DFT (PBE) predicts that Y4Fe9Si5 (space group R3m) has a magnetization M of 0.21 μB/atom.
DFT (PBEsol) gives MnFeB8 (space group P2/m) (-3% uniaxial strain along [001]) a magnetization M of 0.04 μB/atom.
PBE+U gives Mg8GdIn4 (space group C2/m) a magnetization M of 0.00 μB/atom.
DFT (PBEsol) gives FeCo3 (space group Pmmm) (uniaxially strained by -1% along [010]) a magnetization M of 1.79 μB/atom.
BLYP gives Li3CrS4 (space group P-43m) a magnetization M of 0.12 μB/atom.
DFT (r2SCAN) predicts that NaTiV2O6 (space group Cm) has a magnetization M of 0.30 μB/atom.
DFT (LDA) predicts that Hf3V2S10 (space group P-3m1) (with the lattice vectors of Hf3V2Se10) has a magnetization M of 0.14 μB/atom.
B3LYP gives CoZnTe2 (space group P-4m2) ((001) plane strained biaxially by -1.5%) a magnetization M of 0.00 μB/atom.
PBE+U predicts that AuFeO3 (space group Cm) has a magnetization M of 0.01 μB/atom.
r²SCAN+rVV10 gives Cr2PBr2I (space group Pmm2) (applied [100]–[001] shear of +4.5%) a magnetization M of 1.00 μB/atom.
PBE+U predicts that Ag2Mn9O19 (space group C2/m) has a magnetization M of 0.95 μB/atom.
DFT (PBEsol) predicts that IrCoNiAl3 (space group P4mm) has a magnetization M of 0.08 μB/atom.
SCAN gives Fe7Co (space group Cmmm) a magnetization M of 2.50 μB/atom.
DFT (PBE) predicts that Mn3FePd3Ni (space group Imm2) (remark: not the ground state) has a magnetization M of 2.03 μB/atom.
RPBE gives TaMnPtAl (space group F-43m) a magnetization M of 0.21 μB/atom.
DFT (r2SCAN) gives Mn3InGaO6 (space group Cm) a magnetization M of 0.00 μB/atom.
hybrid DFT (HSE06) gives Sr2FeNbO6 (space group P4/mmm) (+4.5% biaxial strain in the (110) plane) a magnetization M of 0.50 μB/atom.
PBE+U gives Mn2Se3O9 (space group P6_3/m) a magnetization M of 0.57 μB/atom.
DFT (PBEsol) gives PdNi3 (space group Cmmm) ((100) plane strained biaxially by -1.2%) a magnetization M of 0.56 μB/atom. Experiment gives unstrained Ni0.75Pd0.25 (alloy, Fm-3m) a saturation moment per atom of 0.59 μB.
PBE+U gives Ca5V4NiO15 (space group P-3m1) a magnetization M of 0.00 μB/atom.
SCAN predicts that Mn6GaSn (space group P-6m2) (remark: not the ground state) has a magnetization M of 2.15 μB/atom.
PBEsol+U predicts that RbNiBr3 (space group P6_3/mmc) (with the lattice vectors of RbNiCl3) has a magnetization M of 0.40 μB/atom.
DFT (r2SCAN) predicts that AgPtCrF6 (space group P31c) has a magnetization M of 0.00 μB/atom.
MS2 predicts that MnFe4B2P (space group I4/mcm) (-4.5% biaxial strain in the (100) plane) has a magnetization M of 1.06 μB/atom. In the lab, unstrained MnFe4B2P (alloy, tetragonal Cr5B3 type, I4/mcm) shows a saturation moment per atom of 0.9387 μB (5 K, SQUID magnetometry).